Computed values

| formula | space group | system | theory | remark | result | measured |
|---|---|---|---|---|---|---|
| SnSiSe3 | P21/c | - | rVV10 | - | hole effective mass mh* harmonically averaged over directions 0.728 m_e; isotropic shear modulus μ (Hill approximation) 13.20 GPa; Hill-averaged Young's modulus 33.14 GPa; maximum phonon frequency at Γ (simulation cell) 441.4 cm⁻¹; Poisson's ratio from the Hill-averaged bulk and shear moduli 0.255 | - |
| orthorhombic Mg2PbGeN4 | No. 31 | - | GGA-PBEsol | - | lowest ω_opt(Γ) (< 0 if imaginary) 74.80 cm⁻¹ | - |
| monoclinic tin oxalate | No. 15 | - | rVV10 | - | calculated lowest direct band-gap energy E_dir 2.538 eV | - |
| rhombohedral silicon monophosphide | No. 166 | -1% (0001) biaxial strain | r2SCAN+D3(BJ) | - | cell volume per atom 20 Å³/atom | unstrained SiP (Cmc21): volume = 20.64 Å³/atom (293 K, diffraction) |
| ZrPtGe2 | P4/nmm | on the lattice of ZrCoGe2 | LDA (VWN) | - | DOS within ~0.2 eV of EF 0.417 states/eV per atom | - |
| monoclinic Ca4YScSe6 | No. 12 | - | MACE-MPA-0 (machine-learned potential) | - | isotropic aggregate VS 2.946 km/s; Debye temperature (elastic) 333.1 K | - |
| tetragonal Sr2AlO4 | No. 139 | - | TPSS | - | calculated bandgap 0.0 eV | - |
| trigonal WMo3S6Te2 | No. 156 | -1.2% (0001) biaxial strain | r2SCAN+rVV10 | - | cell volume per atom 19 Å³/atom | - |
| Y2MoNbSi2 | P-4m2 | - | GGA-PBEsol | - | cell volume per atom 19 Å³/atom | - |
| triclinic CsLiSnBr5Cl | No. 1 | - | GGA-PBEsol | - | me* 0.81 m_e | - |
| tetragonal NaHgSbS4 | No. 82 | - | DFT-LDA | - | formation energy -0.4 eV atom⁻¹ | - |
| cubic NbZnCu4 | No. 216 | - | HSE06 hybrid DFT | - | lowest ω_opt(Γ) (< 0 if imaginary) 71.48 cm⁻¹ | - |
| triclinic VNIF3 | No. 2 | - | PET-MAD-S 1.6+D3(BJ) (machine-learned potential) | - | isotropic shear modulus μ (Hill approximation) 11.55 GPa; Hill-averaged Young's modulus 29.11 GPa; Poisson's ratio from the Hill-averaged bulk and shear moduli 0.260 | - |
| rhombohedral InAl4SbAs4 | No. 160 | -0.5% (11-20) biaxial strain | PET-OMAD-S (machine-learned potential) | without LO-TO splitting | maximum zone-center phonon frequency (no LO-TO splitting) 366 cm⁻¹ | - |
| orthorhombic Ga5AlP4Sb2 | No. 25 | -1.5% (001) biaxial strain | MACE-MPA-0 (machine-learned potential) | - | total energy per atom referenced to zero strain 3.168 meV/atom; mean in-plane normal stress in the tension-positive convention -1.449 GPa | - |
| tetragonal Rb2TaSI5 | No. 107 | - | rev-vdW-DF2 | - | calculated bandgap 0.7 eV | - |